{"formula": "Mn2Fe2Co", "sg": "I4/mmm, tetragonal", "case": "neutral Co antisite on the Fe site, pure-element reservoirs, 25-atom supercell", "xc": "vdW-DF2", "remark": "doubtful: it includes the strain energy of another functional's geometry", "defect formation energy [eV]": 0.4}
{"formula": "B2 IrAl", "sg": "Pm-3m", "case": "Co substituting for Al, 1 in 16", "xc": "hybrid DFT (HSE06)", "DOS near EF (about ±0.4 eV) [states/eV per atom]": 0.109, "spin polarization near the Fermi level [%]": 7.35, "total spin moment per cell [μB]": 2.92, "maximum atom-resolved spin moment [μB]": 2.372}
{"formula": "Co4Ni5", "sg": "I4/mmm, tetragonal", "case": "(001) facet, thickness t = 3.5 Å", "xc": "DFT (r2SCAN)", "surface formation energy [J m-2]": 2.5}
{"formula": "Zn4Ga6AlIn5", "sg": "C2/m, monoclinic", "xc": "DFT (r2SCAN)", "remark": "doubtful: the cell and its end members may not have kept one structure", "mixing energy relative to Zn2Ga3Al3 and Zn2Ga3In3 in the Immm structure [meV per atom]": 26.94}
{"formula": "Co2Pt4CuAl", "sg": "Cm, monoclinic", "case": "(010) facet, thickness t = 4.1 Å", "xc": "DFT (r2SCAN)", "net magnetic moment μ [μB per atom]": 0.7}
{"formula": "La2ScTiO6", "sg": "P21/c, monoclinic", "case": "(010) facet, thickness t = 8.5 Å", "xc": "DFT (r2SCAN)", "surface formation energy [J m-2]": 1.2}
{"formula": "NaIrS2", "sg": "P-3m1, trigonal", "case": "(10-10) facet, thickness t = 12.6 Å", "xc": "DFT-PBEsol", "surface formation energy [J m-2]": 0.9}
{"formula": "Ti8AlSb2", "sg": "C2/m, monoclinic", "case": "(100) facet, thickness t = 13.3 Å", "xc": "hybrid DFT (HSE06)", "DOS near EF (about ±0.2 eV) [states/eV per atom]": 0.786}
{"formula": "Sc5AsTe5", "sg": "C2/m, monoclinic", "case": "(100) facet, thickness t = 18.1 Å", "xc": "SOGGA", "remark": "doubtful: it includes the strain energy of another functional's geometry", "surface formation energy [J m-2]": 1.1}
{"formula": "SrYAgSTe2", "sg": "Cmcm, orthorhombic", "xc": "hybrid DFT (HSE06)", "cell volume per atom [Å^3/atom]": 28}
{"formula": "Hf2CrSi2", "sg": "P4/mbm, tetragonal", "xc": "SevenNet-0 (machine-learned potential)", "remark": "doubtful: the cell is unstable against strain in DFT", "B0 [GPa]": 157}
{"formula": "LiSn3BiTe5", "case": "(11-20) film, about 9 Å thick (on the ordered crystal's own axes), with Pb for the outermost Sn", "xc": "DFT (r2SCAN)", "IP [eV]": 4.4}
{"formula": "Ag3PSe4", "sg": "I-42m, tetragonal", "xc": "r²SCAN+D4", "onset of the high-absorption region (α ≥ 10/μm) [eV]": 1.652, "R(589 nm) [%]": 26.12, "refractive index at a wavelength of 589 nm": 2.776, "k at 589 nm": 0.880, "refractive index at a wavelength of 193 nm": 1.972, "k at 193 nm": 1.538}
{"formula": "TiW6", "sg": "R-3m, rhombohedral", "case": "neutral W monovacancy (next to 3 Ti and 11 W), Ti-rich limit, 28-atom supercell", "xc": "PET-OMAD-S (machine-learned potential)", "defect formation energy [eV]": 4.4}
{"formula": "Lu2Ni2In", "case": "(100)-oriented film, ca. 7 Å thick", "xc": "hybrid DFT (HSE06)", "DOS near EF (about ±0.2 eV) [states/eV per atom]": 0.460}
{"formula": "CaTi2Ga4", "sg": "I4/mmm, tetragonal", "case": "(100) facet, thickness t = 10.2 Å", "xc": "SCAN+rVV10", "remark": "doubtful: it includes the strain energy of another functional's geometry", "surface formation energy [J m-2]": 1.7}
{"formula": "Y2PdAuAl4", "sg": "Amm2, orthorhombic", "xc": "SCAN+rVV10", "calculated Eg [eV]": 0.0}
{"formula": "Ag13Al2Ga11O26", "sg": "P-1, triclinic", "case": "close dopant pair", "xc": "DFT-PBEsol", "calculated largest spacing between adjacent energy levels near the Fermi level [eV]": 0.789, "calculated energy gap between occupied and unoccupied states [eV]": 0.789}
{"formula": "CdSe", "sg": "P42/mnm", "xc": "Stillinger-Weber (force field)", "cell volume per atom [Å^3/atom]": 30, "observed": "CdSe (P63mc): volume = 28.05 Å³/atom (diffraction)"}
{"formula": "W7Mo5", "sg": "Cmmm, orthorhombic", "case": "neutral W antisite on the Mo site (site 2 of 3), Mo-rich limit, 24-atom supercell", "xc": "DFT-PBEsol", "defect formation energy [eV]": 0.0}
{"formula": "1T-TiSe2", "sg": "P-3m1, trigonal", "xc": "DFT-PBEsol", "DOS near EF (about ±0.4 eV) [states/eV per atom]": 0.386}
{"formula": "AgCu5", "sg": "Amm2, orthorhombic", "case": "(110) facet, thickness t = 6.7 Å", "xc": "EAM (force field)", "surface formation energy [J m-2]": 1.3}
{"formula": "Mg5PdIn", "sg": "P4/mmm, tetragonal", "case": "Cd replacing In, site fraction 1/4", "xc": "r²SCAN+SOC", "remark": "doubtful: it includes the strain energy of another functional's geometry", "ΔE_sub [eV]": 0.4}
{"formula": "Cu3Al5", "sg": "C2/m, monoclinic", "case": "(100) facet, thickness t = 4.6 Å", "xc": "PET-OMat-S (machine-learned potential)", "surface formation energy [J m-2]": 1.0}
{"formula": "SrScHfPt2", "case": "(100)-oriented film, thickness of about 9 Å, with substitution of the outermost Pt by Au", "xc": "BEEF-vdW", "electron work function [eV]": 3.7}
{"formula": "Pt2Pd5Al", "sg": "Pbam, orthorhombic", "case": "neutral Pd monovacancy (site 3 of 3), 32-site supercell", "xc": "DFT (r2SCAN)", "DOS near EF (about ±0.4 eV) [states/eV per atom]": 0.976}
{"formula": "MnAl", "case": "(100) film, about 8 Å thick (on the ordered crystal's own axes), with Sn for the outermost Al", "xc": "hybrid DFT (HSE06)", "net magnetic moment μ [μB per atom]": 1.8}
{"formula": "Ta5WC6", "sg": "C2/m, monoclinic", "case": "Ge replacing C (next to 4 Ta and 2 W), site fraction 1/18", "xc": "DFT (r2SCAN)", "remark": "doubtful", "ΔE_sub [eV]": 3.8}
{"formula": "Pt2Pd", "sg": "I4/mmm, tetragonal", "case": "neutral Pd monovacancy, Pd-rich limit, 27-atom supercell", "xc": "DFT (LDA)", "remark": "doubtful: it includes the strain energy of another functional's geometry", "defect formation energy [eV]": 1.9}
{"formula": "HfZr2Cu", "sg": "P4/mmm, tetragonal", "case": "(110) facet, thickness t = 8.9 Å", "xc": "hybrid DFT (HSE06)", "DOS near EF (about ±0.2 eV) [states/eV per atom]": 0.941}
{"formula": "ZrTiSiGe", "sg": "Pm, monoclinic", "case": "(010) facet, thickness t = 16.6 Å", "xc": "DFT (r2SCAN)", "electron work function [eV]": 3.7}
{"formula": "Nb3S4", "sg": "P63/m, hexagonal", "case": "Pd replacing Nb, site fraction 1/12", "xc": "hybrid DFT (HSE06)", "remark": "doubtful: it includes the strain energy of another functional's geometry", "ΔE_sub [eV]": 2.5}